Calculated properties

AgO (argentic oxide) (P4₂/mmc, No. 131); LDA; cell volume per atom: 14 Å3/atom; vs expt.: AgO (C2/c): volume 13.33 Å³/atom (diffraction)
NiAs-type BaO (P63/mmc), -2.4% uniaxial strain along [1-100]; vdW-DF; cell volume per atom: 22 Å3/atom
cubic HfO2 (Fm-3m), at 9 GPa; PBEsol; cell volume per atom: 10 Å3/atom; vs expt.: HfO2 (Fm-3m) at ambient pressure: volume 11.15 Å³/atom (diffraction)
Na3ScF6 (P21/c), -1% biaxial strain in the (001) plane; PBEsol; cell volume per atom: 13 Å3/atom; vs expt.: unstrained Na3ScF6 (P21/c): volume 13.20 Å³/atom (diffraction)
GeSiCSn (P3m1, No. 156); MACE-MPA-0 (machine-learned potential); cell volume per atom: 19 Å3/atom
Fe₂Pt₃Ni₃ (Cmmm, No. 65), at 20 GPa; PBE; cell volume per atom: 12 Å3/atom
ordered W₀.₅Mo₀.₅Si₂ (Cmmm, No. 65), +1.5% biaxial strain in the (100) plane; PET-OMAD-S (machine-learned potential); cell volume per atom: 14 Å3/atom
Mo2Se3Te (P3m1), -1% biaxial strain in the (0001) plane; PBE+D3(BJ); cell volume per atom: 20 Å3/atom